At the DFT-r2SCAN level, CaZn2CoTe4 (R-3m) shows a density ρ of 5.71 g/cc, an energy relative to competing phases of 238 meV/atom, a crystal binding energy relative to isolated atoms of 2.91 eV atom⁻¹ and a DOS at the Fermi level of 0.21 per eV per atom.

At the DFT-r2SCAN level, high-temperature tetragonal NiLa₂O₄ shows a site magnetic moment (max.) of 1.50 Bohr magnetons, a μ_0M_s of 0.00 T and an energy of the lowest non-ferromagnetic order relative to the ferromagnetic state of -208 meV per magnetic atom. Experimentally, NiLa2O4 (P42/ncm) has an ordered moment of 1.7 μB (for Ni, roughly).

According to DFT-PBEsol, NbFeTe₂ (Pmna, #53) has an E_f of -0.3 eV atom⁻¹.

At the DFT-r2SCAN level, Y4GaN5 (P21/c) shows a calculated min. direct gap of 1.29 eV.

According to PBEsol+DMFT at 600 K with a fixed double counting, paramagnetic, L12 Ni3Pt (Pm-3m) (double counting: fixed, bands: pbesol, kelvin: 600) has a charge gap of the paramagnetic DMFT solution of 0.0 eV, a DMFT quasiparticle mass enhancement m*/m_b of 1.78, a linear specific-heat coefficient γ (DMFT, per f.u.) of 36.5 mJ/(mol K²), a largest screened local moment along one axis from paramagnetic DMFT of 0.30 Bohr magnetons and a largest unscreened (instantaneous) local moment along one axis within DMFT of 1.06 Bohr magnetons.

At the r²SCAN+rVV10 level, NiTiTe4 (P21/m) (remark: the magnetic order is undecided) shows a site magnetic moment (max.) of 0.26 Bohr magnetons, a μ_0M_s of 0.03 T, a spin polarization ratio at the Fermi energy (absolute value) of 55 % and an energy of the lowest non-ferromagnetic order relative to the ferromagnetic state of 1 meV per magnetic atom.

According to r²SCAN+rVV10, ZnY₂As₂Se (I4/mmm, #139) has a density ρ of 5.66 g/cc, an energy relative to competing phases of 152 meV/atom, a crystal binding energy relative to isolated atoms of 4.54 eV atom⁻¹ and a DOS at the Fermi level of 0.02 per eV per atom.

At the r²SCAN+rVV10 level, Zr₄Y₄O₅N₄I₆ (I4̄m2, #119) shows a density ρ of 5.45 g/cc, an energy relative to competing phases of 92 meV/atom and a crystal binding energy relative to isolated atoms of 6.10 eV atom⁻¹.

At the r²SCAN+rVV10 level, MoNi₂Se₅ (P312, #149) (remark: the magnetic order is undecided) shows a net magnetic moment μ of 0.1 Bohr magnetons per atom.

According to DFT-r2SCAN, the Al₂AuPd₈(112) surface (C2/m, #12) has a surface energy per unit area of 1.5 J/m².

At the HSE06+D3 level, ScHfC₂N₅ (C2, #5) shows a calculated bandgap energy of 4.1 eV.

According to DFT-r2SCAN, NiAgF₄ (I4₁md, #109) has a density ρ of 5.32 g/cc, an energy relative to competing phases of 24 meV/atom and a crystal binding energy relative to isolated atoms of 3.59 eV atom⁻¹.

According to DFT-r2SCAN, Sc₂Sr₂O₅ (P2₁/c, #14) has an E_f of -3.5 eV atom⁻¹.

According to DFT-r2SCAN, RhLaS₃ (Pnma, #62) has a rigidity modulus of 46 GPa and a Young's modulus (Y) of 120 GPa.

According to DFT-r2SCAN, Nb₂MnN₃ (P6₃/mmc, #194) has a density ρ of 7.59 g/cc, an energy relative to competing phases of 14 meV/atom, a crystal binding energy relative to isolated atoms of 6.16 eV atom⁻¹ and a DOS at the Fermi level of 0.19 per eV per atom.

At the DFT-r2SCAN level, RuW₂Si₃ (Pma2, #28) shows a density ρ of 11.32 g/cc, an energy relative to competing phases of 83 meV/atom, a crystal binding energy relative to isolated atoms of 6.33 eV atom⁻¹ and a DOS at the Fermi level of 0.27 per eV per atom.

At the r²SCAN+rVV10 level, ZnBeTe2 (Pca21) shows a cell volume per atom of 25 A^3/atom.

According to DFT-HSE06, Cs₂SiH₆ (Fm3̄m, #225) has a calculated bandgap energy of 3.4 eV.

According to r²SCAN+U, the Mn₃NiMg₄O₈(021) surface (C222, #21) has a surface energy per unit area of 1.3 J/m².

According to DFT-r2SCAN, Re4Tc4OsGe (Amm2) has an E_f of 0.0 eV atom⁻¹.

At the DFT-r2SCAN level, MoTiZn₂N₄ (P6₃mc, #186) shows a density ρ of 6.51 g/cc.

According to PBEsol+DMFT at 600 K with a fixed double counting, paramagnetic, Nb₃NiS₆ (P6₃22, #182) (double counting: fixed, bands: pbesol, kelvin: 600) has a charge gap of the paramagnetic DMFT solution of 0.0 eV, a DMFT quasiparticle mass enhancement m*/m_b of 1.66, a linear specific-heat coefficient γ (DMFT, per f.u.) of 42.7 mJ/(mol K²), a largest screened local moment along one axis from paramagnetic DMFT of 0.62 Bohr magnetons and a largest unscreened (instantaneous) local moment along one axis within DMFT of 1.68 Bohr magnetons. In the lab, Nb3NiS6 (P6322) shows a band gap of 0 eV (metallic, no gap).

According to DFT-r2SCAN, Li₆Sb₂O₇ (P1, #1) has a density ρ of 4.28 g/cc, an energy relative to competing phases of 38 meV/atom and a crystal binding energy relative to isolated atoms of 4.23 eV atom⁻¹.

According to r²SCAN+U+rVV10, CoBiYO₆ (P4/nmm, #129) has a net magnetic moment μ of 0.2 Bohr magnetons per atom.

According to DFT-r2SCAN, Al₂MnLu (Cmcm, #63) has a rigidity modulus of 61 GPa and a Young's modulus (Y) of 147 GPa.

At the AFQMC on the volume (with the RPA's size correction) level, Tc₂MoZn₂N₆ (Cm, #8) shows a V_AFQMC of 10.41 A^3/atom, a ΔV/V (AFQMC − DFT) of 1.6 % and a bulk modulus K calculated with AFQMC of 282 GPa.

At the DFT-HSE06 level, WO₂ (Pbcn, #60) shows a cell volume per atom of 11 A^3/atom. In experiments on WO2 (P21/c), the volume is 11.09 Å³/atom (diffraction).

At the r²SCAN+U+rVV10 level, RuTiNi₂Cl₁₂ (P312, #149) shows a cell volume per atom of 22 A^3/atom.

At the DFT-r2SCAN level, Ca₂SiO₄ (P4̄2m, #111) shows a density ρ of 2.57 g/cc, an energy relative to competing phases of 219 meV/atom and a crystal binding energy relative to isolated atoms of 5.99 eV atom⁻¹. As measured, Ca2SiO4 (β, larnite, P21/c) has a density of 3.338 g/cm³ (X-ray density).

According to DFT-r2SCAN, CaGe₂Br₆ (P3̄1m, #162) has a net magnetic moment μ of 0.0 Bohr magnetons per atom.

At the r²SCAN+rVV10 level, Mg5Te4S (I-4) shows an E_f of -1.1 eV atom⁻¹.

According to r²SCAN+rVV10, Al₂WAs₄ (P1, #1) has a density ρ of 6.20 g/cc, an energy relative to competing phases of 104 meV/atom, a crystal binding energy relative to isolated atoms of 4.30 eV atom⁻¹ and a DOS at the Fermi level of 0.19 per eV per atom.